DFT results

CdI2-type tin diselenide, isolated sheet, 2-layer / PBE+D3(BJ) / cleavage energy Ecl 0.37 J/m2
potassium bismuth sulfide (space group R-3m, #166), (11-20) face, thickness t = 8.3 Å / PBEsol+D3(BJ) / conduction band minimum below the vacuum level 2.46 eV
CuPt-ordered In0.5Al0.5P (space group R3m, #160), (11-20) face, thickness t = 4.0 Å / PBE0@PBE / theoretical band-gap energy 3.43 eV; vs experiment: In0.5Al0.5P (alloy, F-43m): smallest direct gap = 2.69 eV (film, 5 K)
ZrTiO4 (space group P21), (001) surface, 15.4 Å film / DFT (PBE) / ionization potential (IP) 4.25 eV
ordered Ge0.625Si0.375 (space group P3m1, #156), Al_Ge center (site 5 of 5), 1/20 substitution / MACE-MPA-0 (machine-learned potential) / substitutional energy 0.23 eV
MgCd2Zn3O6 (space group P31m, #157) / AM05 / directionally averaged hole effective mass (harmonic mean) 0.450 m₀ / energy of mixing ΔE_mix (reference states: CdZnO2 and MgZnO2, both in space group P3m1) -6.916 meV/atom
CoCu (space group P-6m2, #187), (11-20) face, thickness t = 5.0 Å / optB86b-vdW / N(E) within ~0.2 eV of EF 1.218 states/eV per atom / spin polarisation near the Fermi level -64.21 % / largest local spin magnetic moment μ_spin 1.841 Bohr magnetons
NbVC (space group P3m1), (11-20) surface, 7.5 Å film / DFT-LDA / vacuum work function 3.75 eV
BaSrZnWO6 (space group F-43m) / DFT (PBEsol) (remark: doubtful: the cell and its end members may not have kept one structure) / energy of mixing ΔE_mix (reference states: Ba2ZnWO6 and Sr2ZnWO6, both in space group Fm-3m) 4.563 meV/atom
Zr2GeSiO8 (space group Imm2) / DFT-LDA / volume 10.4 Å³ per atom
CaZrSi2 (space group Amm2, #38) / DFT (PBE) / isotropic aggregate VS 3.980 km s⁻¹ / elastic-constant Debye temperature TD 482.1 K
CoAg (space group P-6m2) / MACE-MPA-0 (machine-learned potential) / volume 14.7 Å³ per atom
Sc2VN3 (space group P-3m1, #164), (10-10) face, thickness t = 5.2 Å / DFT (PBE) / vacuum work function 2.84 eV
Zr2AlN (space group P63/mmc), C substituting for N, 1 in 8 / SevenNet-l3i5 (machine-learned potential) / substitutional energy 1.52 eV
monoclinic gallium oxide, (100) face, thickness t = 6.0 Å / PBEsol+D3 / theoretical band-gap energy 2.23 eV; vs experiment: bulk Ga2O3 (β, C2/m): optical gap = 4.7 eV (single crystal, (100) face, UV transmission)
NaIn (space group Pm-3m, #221) / DFT (PBE) / E_form -0.07 eV per atom